DFT results

PtNi3Si4 (Pm), -1% biaxial strain in the (100) plane
functional: PBE
DOS within ~0.2 eV of EF: 0.294 states/eV per atom
E_strained − E_unstrained: 2.416 meV per atom
avg. in-plane stress (+ = tension): -2.955 GPa

IrAgCuIn (Pmmm)
functional: SevenNet-0 (machine-learned potential)
K0: 134 GPa

IrPt3Ge2Si2 (Pm)
functional: PBE
cell parameter a: 5.610 Å
b: 3.670 Å
c-axis lattice parameter: 6.160 Å
ρ_calc: 12.82 g/cm^3
mean distance to the closest neighbouring atom: 2.447 Å
interaxial angle β in the conventional cell: 90.18 deg

WO3 (Pm-3m)
functional: LDA
volume: 13.6 Å³ per atom
expt.: WO3 (P21/c): volume = 13.24 Å³/atom (diffraction)

L12 Ni3Mn
functional: PBE
magnetization M: 1.18 μB per atom
expt.: saturation moment per atom = 1.1 μB (Cu3Au(L1_2) type, ordered, extrapolated to 0 K, highest reported value)

Ba3SnTi2O9 (Amm2)
functional: HSE06
remark: doubtful: the step to a band edge, which was taken from another method's bands, may not hold here
theoretical VBM–CBM gap: 3.79 eV

Ba2TiSnO6 (Fm-3m)
functional: PBEsol
total (electronic + ionic) dielectric constant: 30.9

LuScSi2O7 (C2), +3% biaxial strain in the (001) plane
functional: PBEsol
maximum first-shell bond length around silicon: 1.647 Å
perpendicular strain ε⊥ along the (001) normal: -3.140 %